Within r²SCAN, Th5Pd2 (C2/c) is found to have a bulk modulus B_0 of 70 GPa. PbTa3S6 (#193) was studied in r²SCAN+rVV10, where its bulk modulus B_0 equals 75 GPa. NiAl2 (#139) was studied in r²SCAN, where its bulk modulus B_0 equals 124 GPa. Ba4Sn9Bi3 (#160) was studied in r²SCAN+rVV10, where its bulk modulus B_0 equals 34 GPa. Within r²SCAN, gadolinium vanadate (GdVO4) (#88) is found to have a bulk modulus B_0 of 151 GPa. As measured, GdVO4 (I41/amd) has a bulk modulus of 114.6 GPa (powder, ultrasonic measurements). Within r²SCAN, Sc2Hf3Ge4 (P21/c) is found to have a bulk modulus B_0 of 118 GPa. Within r²SCAN, magnesium tellurite (MgTeO3) (#61) is found to have a bulk modulus B_0 of 57 GPa. ZnMnO3 (R-3) was studied in r²SCAN+U, where its bulk modulus B_0 equals 192 GPa. K4BeAs2 (#166) was studied in r²SCAN+rVV10, where its bulk modulus B_0 equals 18 GPa. HfTaRe (#74) was studied in r²SCAN, where its bulk modulus B_0 equals 219 GPa. half-Heusler niobium iron antimonide was studied in r²SCAN+rVV10, where its bulk modulus B_0 equals 184 GPa. Y2ZrN3 (P-3m1) was studied in PBEsol, where its bulk modulus B_0 equals 204 GPa. Y2Si3 (#44) was studied in r²SCAN, where its bulk modulus B_0 equals 82 GPa. Ir3Sn5 (#14) was studied in r²SCAN, where its bulk modulus B_0 equals 121 GPa. Within r²SCAN, cubic calcium metagermanate perovskite is found to have a bulk modulus B_0 of 206 GPa. In experiments on CaGeO3 (Pnma), the bulk modulus is 194.6 GPa (ultrasonic interferometry with synchrotron X-rays). Li10BaMg2 (#69) was studied in r²SCAN, where its bulk modulus B_0 equals 15 GPa. titanium tritelluride (TiTe3) (#11) was studied in r²SCAN+rVV10, where its bulk modulus B_0 equals 36 GPa. Within r²SCAN+rVV10, KLiS (#129) is found to have a bulk modulus B_0 of 32 GPa. Within r²SCAN, BaNi5Sb3 (Cmcm) is found to have a bulk modulus B_0 of 106 GPa. chalcopyrite CuBSe2 (#122) was studied in r²SCAN+rVV10, where its bulk modulus B_0 equals 101 GPa. Within r²SCAN, Nd2Mg (#63) is found to have a bulk modulus B_0 of 37 GPa. Within r²SCAN, Co5Ga (#12) is found to have a bulk modulus B_0 of 189 GPa. Within r²SCAN, Sc6FeAl2 (#225) is found to have a bulk modulus B_0 of 65 GPa. Within r²SCAN, Ta3Ga2 (#127) is found to have a bulk modulus B_0 of 201 GPa. Within r²SCAN+rVV10, Ba3Rh2In2 (#57) is found to have a bulk modulus B_0 of 43 GPa. Within r²SCAN, NaInNb(PO4)3 (R3c) is found to have a bulk modulus B_0 of 99 GPa. SmV2O6(IO3) (#57) was studied in r²SCAN, where its bulk modulus B_0 equals 89 GPa. Ag2MgGeS4 (#82) was studied in r²SCAN, where its bulk modulus B_0 equals 60 GPa. Within r²SCAN+rVV10, Sc3Rh7P4 (#12) is found to have a bulk modulus B_0 of 201 GPa. Within r²SCAN, NaLa2OsO6 (P21/c) is found to have a bulk modulus B_0 of 116 GPa. Within r²SCAN, Mg2HgZnSe4 (I-42m) is found to have a bulk modulus B_0 of 53 GPa. Mn4Nb2O9 (#165) was studied in r²SCAN, where its bulk modulus B_0 equals 155 GPa. Experiment gives it a bulk modulus of 145.9 GPa (powder, high-pressure synchrotron XRD).